Computed values

According to DFT (PBE), cubic perovskite YAlO3 (space group Pm-3m, cubic) has a calculated direct gap Eg,dir of 3.463 eV.
At the HSE06@PBE level, Rb2PtC2 (space group P-3m1) shows a calculated direct gap Eg,dir of 1.893 eV.
At the PBE0@PBE level, monoclinic ordered Ga1.5Al0.5O3 (space group Cm, monoclinic) (under 8 GPa pressure) shows a calculated direct gap Eg,dir of 5.446 eV. Experimentally, Ga1.5Al0.5O3 (alloy, monoclinic beta, C2/m) has a band gap of 5.15 eV (film, XPS energy loss onset).
According to HSE06@PBE, InGa2Al2As5 (space group Cm) (+1% biaxial strain in the (001) plane) has a calculated direct gap Eg,dir of 1.407 eV.
According to DFT (PBEsol), rhombohedral Li2BiNbO6 (space group R-3, rhombohedral) has a calculated direct gap Eg,dir of 1.641 eV.
According to PBE0@PBE, a sheet of WMoS3Se (+1.6% uniaxial strain in its plane, at right angles to a shortest lattice vector, other dimensions held) has a calculated direct gap Eg,dir of 2.753 eV.
According to DFT-LDA, rhombohedral ordered Cd0.5Zn0.5S (space group R3m, rhombohedral) has a calculated direct gap Eg,dir of 1.159 eV.
According to DFT (PBE), hexagonal PbFCl (space group P63/mmc, hexagonal) (ε_[0001] = +0.5%, uniaxial) has a calculated direct gap Eg,dir of 3.630 eV. Measurements on unstrained PbFCl (P4/nmm) find an optical gap of 4.59 eV (single crystal, transmission edge).